Calculated properties

When TaKO3 (Pm-3m) is measured, the volume is 12.69 Å³/atom (298 K, diffraction).
Task: estimate the r²SCAN+rVV10 result for TaKO3 in Pm-3m.
Answer: volume 12.6 Å³ per atom

Task: estimate the HSE06+D3 result for Ga2MgSe4 in R-3m.
Answer: volume 23.1 Å³ per atom